DFT results

compound, symmetry, system, functional, remark, calculated bandgap [eV], measured
SnTaHfS6, "P3m1, #156", -, HSE06+D3(BJ), -, 0.00, -
ZrPbLa2O6, "R3, #146", -, vdW-DF-C09, -, 3.10, -
Al7Ir5, "P3m1, #156", cell parameters taken from Ir5Co7, mBEEF, -, 0.00, -
NiCu4Al2, R-3m, +2.4% uniaxial strain along [11-20], HSE06, -, 0.00, -
Rh2Sr2GeSi, "P4mm, #99", biaxially strained by -3% in the (001) plane, PBEsol+DMFT, -, 0.00, -
CH3GeNO, "Pnma, #62", at a pressure of 4 GPa, HSE06+D3, -, 6.46, -
BaPdZn3, Pm-3m, at 2 GPa, LDA, -, 0.00, -
Cs2MnBr4, I4/mmm, -, DD-RSH-CAM, not the ground state, 5.36, -
Cu2USi2, "I4/mmm, #139", -, HSE06, -, 0.00, "band gap = 0 eV (a metal, no gap)"
Ge2ZrF8, C2/m, "+1% uniaxial strain along [010], other dimensions held", HSE06, -, 5.60, -
TaLaBa2O6, "R-3, #148", -, RS-DDH, "doubtful: the cells may differ in a second way, such as a distortion that only some of them made, so their differences needn't come from the stated change", 5.60, -
Ga3N2As, "R3, #146", -, WC, -, 0.00, -